Simulation summary

* anatase-type ZrO₂ (space group I4₁/amd), +2.4% biaxial strain in the (110) plane: MS-B86bl volume per atom 15 Å³/atom; vs experimental value: unstrained ZrO2 (P21/c): volume = 11.73 Å³/atom (298 K, diffraction)
* rhombohedral InAl₄AsSb₄ (space group R3m): r2SCAN volume per atom 29 Å³/atom
* MgGa2SiO6 (space group R3): MACE-MPA-0 (machine-learned potential) volume per atom 9 Å³/atom
* trigonal Ta₃NbV₂C₆ (space group P3m1): PBEsol volume per atom 10 Å³/atom
* rhombohedral C₇Si (space group R3m): r2SCANh+SOC volume per atom 7 Å³/atom
* trigonal Ni₂Ga₂Al (space group P3̄m1): PET-OMAD-S (machine-learned potential) volume per atom 13 Å³/atom
* H3SBr (space group R3m): PBEsol+D4 volume per atom 14 Å³/atom
* tetragonal PtCu (space group P4mm): PBEsol volume per atom 13 Å³/atom
* rhombohedral Mg₄ZnS₃Se₂ (space group R3m): LDA+U volume per atom 22 Å³/atom
* SrCaPt2Ga2 (space group P-3m1): HSE06 volume per atom 22 Å³/atom
* InGa2AlSb3As (space group Amm2): PET-MAD-S 1.6 (machine-learned potential) volume per atom 29 Å³/atom
* Sb3AlN3As (space group Pm): HISS+SOC volume per atom 19 Å³/atom
* Cu2SiSe3 (space group Imm2), at 0.5 GPa: r2SCAN volume per atom 21 Å³/atom
* zircon LuVO₄, +0.8% biaxial strain in the (001) plane: HSE06 volume per atom 13 Å³/atom; vs experimental value: unstrained LuVO4 (I41/amd): volume = 12.80 Å³/atom (298 K, diffraction)
* tetragonal MnAlGe (space group I4mm): PBEsol volume per atom 13 Å³/atom; vs experimental value: MnAlGe (P4/nmm): volume = 15.15 Å³/atom (diffraction)
* trigonal CuGaSe₂ (space group P3m1): PBEsol volume per atom 22 Å³/atom; vs experimental value: CuGaSe2 (I-42d): volume = 21.76 Å³/atom (293 K, diffraction)
* orthorhombic CuInTe₂ (space group Pmn2₁): PBEsol volume per atom 30 Å³/atom; vs experimental value: CuInTe2 (I-42d): volume = 29.33 Å³/atom (diffraction)
* wurtzite InP, -0.8% uniaxial strain along [11-20]: GFN1-xTB (tight binding) volume per atom 27 Å³/atom; vs experimental value: unstrained InP (F-43m): volume = 25.03 Å³/atom (diffraction)
* rhombohedral Na₂SrPbCl₆ (space group R3): PBEsol volume per atom 28 Å³/atom
* rhombohedral Sn₄SSeTe₂ (space group R3̄m), at 6 GPa: r2SCAN volume per atom 26 Å³/atom
* CaLa2GeO (space group P4/mmm): SevenNet-l3i5 (machine-learned potential) volume per atom 24 Å³/atom
* orthorhombic AgTaTe₃ (space group Cmcm): PBEsol volume per atom 25 Å³/atom
* cubic CaCd₃ (space group Pm3̄m): HSE06 volume per atom 25 Å³/atom
* cubic Sr₈RuRh₃ (space group Pm3̄m): MACE-MPA-0 (machine-learned potential) volume per atom 34 Å³/atom
* orthorhombic GeSi₇ (space group Cmm2): rev-vdW-DF2 volume per atom 22 Å³/atom
* orthorhombic CaMgCd₂O₄ (space group Cmmm): HSE06 volume per atom 12 Å³/atom
* W3RhAl4 (space group Cmmm): r2SCAN volume per atom 15 Å³/atom
* β-Al₂TiO₅ (space group Cmcm): HSE06 volume per atom 10 Å³/atom
* orthorhombic Ga₂Al₃P₃As₂ (space group Imm2), at 2 GPa: PBEsol volume per atom 21 Å³/atom
* cubic SrTiIrGa (space group F4̄3m): LDA volume per atom 17 Å³/atom
* Al2PSb (space group Cm): OFR2 volume per atom 24 Å³/atom
* cubic Al₃Si (space group Pm3̄m): PBEsol+D3(BJ) volume per atom 15 Å³/atom